Calculated properties

Within PBEsol+SOC, MgAg2MnO4 (P2/m, monoclinic) is found to have a maximum atom-resolved spin moment of 2.746 Bohr magnetons and a maximum on-site orbital magnetic moment (absolute value) of 0.019 Bohr magnetons.
Within v2-sregTM, CrSBr (Pmmn, orthorhombic) is found to have a maximum atom-resolved spin moment of 2.923 Bohr magnetons. Experiment gives it an ordered moment of 3.09 μB (orthorhombic FeOCl-type, for Cr, 1.8 K, neutron powder diffraction).
BaCaRuInO6 (F-43m, cubic) was studied in SCAN (remark: not the ground state), where its maximum atom-resolved spin moment equals 2.004 Bohr magnetons.
Within PBEsol+SOC, Heusler FeCo2Ge (biaxially strained by -3% in the (110) plane) is found to have a maximum atom-resolved spin moment of 2.719 Bohr magnetons and a maximum on-site orbital magnetic moment (absolute value) of 0.070 Bohr magnetons.
Within DFT-HSE06, Na3MoO4 (I-42m, tetragonal) is found to have a maximum atom-resolved spin moment of 0.693 Bohr magnetons.
MnV5B8 (C2, monoclinic) (biaxially strained by -1% in the (100) plane) was studied in DFT-HSE06 (remark: doubtful), where its maximum atom-resolved spin moment equals 2.952 Bohr magnetons.
Mn2O3 (Ia-3) was studied in OFR2, where its maximum atom-resolved spin moment equals 3.783 Bohr magnetons. As measured, Mn2O3 (Pbca) has an ordered moment of 3.1 μB (for Mn, 2 K, neutron powder diffraction).
Within PBE0-1/3, SrBiFeNbO6 (R3, rhombohedral) (-2.25% biaxial strain parallel to (0001), zero out-of-plane strain) is found to have a maximum atom-resolved spin moment of 3.685 Bohr magnetons.
Within DFT-HSE06, MoAgCl6 (R-3, rhombohedral) ([1-100] axis strained uniaxially by +2%) is found to have a maximum atom-resolved spin moment of 0.783 Bohr magnetons.
MnVSe3 (P2_1/m, monoclinic) (biaxially strained by +0.75% in the (001) plane) was studied in HSE12s, where its maximum atom-resolved spin moment equals 4.245 Bohr magnetons.
FeRhO4 (I4_1md, tetragonal) was studied in DFT-HSE06, where its maximum atom-resolved spin moment equals 1.811 Bohr magnetons.
CuGeF6 (P-1, triclinic) was studied in DFT-PBEsol, where its maximum atom-resolved spin moment equals 0.742 Bohr magnetons.
CsVCl3 (P63/mmc) (+1.5% biaxial strain in the (0001) plane) was studied in AM05+U+SOC (remark: doubtful), where its maximum atom-resolved spin moment equals 2.694 Bohr magnetons. Experimentally, unstrained CsVCl3 (P63/mmc) has an ordered moment of 1.97 μB (for V, extrapolated to 0 K, by neutron scattering).
Within DFT-r2SCAN, ordered CrGaSe0.5S2.5 (Cm, monoclinic) (magnetic ordering: ferromagnetic) is found to have a maximum atom-resolved spin moment of 2.838 Bohr magnetons.
NiO (R-3m) (-0.75% uniaxial strain along [1-100]) was studied in DFT-HSE06, where its maximum atom-resolved spin moment equals 1.665 Bohr magnetons. In the lab, unstrained NiO (rhombohedral, R-3m) shows an ordered moment of 2 μB (for Ni, neutron diffraction).
Fe2Pt3Pd2 (C2/m, monoclinic) (collinear up-up-down state) was studied in DFT (LDA), where its maximum atom-resolved spin moment equals 2.898 Bohr magnetons and its energy referenced to the calculation started from parallel spins equals 149.3 meV per Fe atom.